At the bond-order (force field) level, Cd3SeTe2 (space group P3m1) shows a softest optical mode frequency at q = 0 (negative if unstable) of 41.09 cm⁻¹.
According to PBEsol, N2 Ru1 Zr1 (space group P-6m2, #187) has a density of 8.520 g/cc, a mean nearest-neighbour distance of 2.197 Å, a unit-cell parameter a of 3.104 Å, a c of 5.145 Å and an average distance from the Ru site to its 6 nearest neighbors of 2.188 Å.
At the WC level, Hf1 Ru1 Si1 (space group F-43m, #216) (same cell size and shape as HfCoSi) shows a density of states N(E) averaged over approximately EF ± 0.2 eV of 1.198 states/eV per atom and an average vF of 3.219 10⁵ m/s.
According to RPBE, Al2 Co1 (space group I4/mmm, #139) has a softest optical mode frequency at q = 0 (negative if unstable) of 231.4 cm⁻¹.
At the PET-MAD-S 1.6 (machine-learned potential) level, alpha-Al2O3 (space group R-3c, #167) (pressurized to 10 GPa) shows an average volume per atom of 8 Å³/atom. As measured, Al2O3 (R-3c) at ambient pressure has a volume of 8.48 Å³/atom (diffraction).
At the PBE level, Al1 Nb1 O4 (space group P-4m2, #115) (remark: doubtful) shows a directionally averaged hole effective mass (harmonic mean) of 1.066 m_e.
According to PBEsol, α-Mg (-1% biaxial strain parallel to (0001)) has a softest optical mode frequency at q = 0 (negative if unstable) of 129.5 cm⁻¹.
According to PBEsol, Cd3 Pt3 Sn2 (space group Pmm2, #25) (remark: doubtful: it includes the strain energy of another functional's geometry) has a ΔEf of -0.1 eV per atom.
According to SevenNet-0 (machine-learned potential), Ce1 O3 Sr1 (space group P3m1, #156) (-3% biaxial strain parallel to (0001)) has a strain energy Es of 20.70 meV per atom and a mean biaxial stress (tension positive) of -7.330 GPa.
At the PET-OMat-S (machine-learned potential) level, cubic Mg2Ge shows an average volume per atom of 22 Å³/atom.
At the PBEsol level, Ca5OS4 (space group I4/mmm) shows a unit-cell parameter a of 3.915 Å, a c of 27.23 Å, a density of 2.742 g/cc and a mean nearest-neighbour distance of 2.619 Å.
At the PBEsol level, TaTi4C5 (space group R-3m) (+1.5% uniaxial strain along [0001]) shows an average volume per atom of 10 Å³/atom.
At the HSE06@PBE level, Ge2 O8 Pb1 Si1 (space group C2, #5) (same cell size and shape as SnGe2SiO8) shows a calculated min. direct gap of 3.229 eV.
According to PBEsol, Ag1 Li2 Nb1 O4 (space group P-6m2, #187) (pressurized to 4 GPa) has an average volume per atom of 12 Å³/atom.
At the PBEsol level, Al1 Ba2 O6 Ta1 (space group Fm-3m, #225) shows a ΔEf of -3.1 eV per atom.
According to r2SCAN, Cd4 S2 Se1 Te1 (space group Amm2, #38) has a ΔEf of -0.7 eV per atom.
According to LDA, Mo1 S4 W1 (space group P-6m2, #187) (uniaxial strain ∥ [0001]: +1.2%) has an average volume per atom of 17 Å³/atom.
At the PBE level, Hf1 N6 Ti1 Zr4 (space group Cm, #8) shows a density of states N(E) averaged over approximately EF ± 0.4 eV of 0.300 states/eV per atom.
According to PBEsol, N2 Ta1 V1 (space group Pmm2, #25) has a softest optical mode frequency at q = 0 (negative if unstable) of 244.0 cm⁻¹.
According to HSE06@PBE, Mg6 N2 P1 Sb1 (space group P4/mmm, #123) (uniaxial strain ∥ [110]: -3.6%) has a calculated min. direct gap of 1.761 eV.
According to PBEsol, Al3 As7 Ga4 (space group R3m, #160) (ordering with R3m symmetry, 29% of pairs unlike) has an energy relative to the R3m ordering with 14% unlike pairs of 0.906 meV per atom.
At the r2SCAN level, VCo2Ge (space group Fm-3m) shows a magnetization M of 0.8 μB/atom.
According to PET-MAD-S 1.6 (machine-learned potential), Ga1 In1 N2 (space group Cm, #8) has an average volume per atom of 13 Å³/atom.
According to PBE+U, Ge1 O4 Ti1 (space group F-43m, #216) (remark: doubtful) has a directionally averaged hole effective mass (harmonic mean) of 2.323 m_e.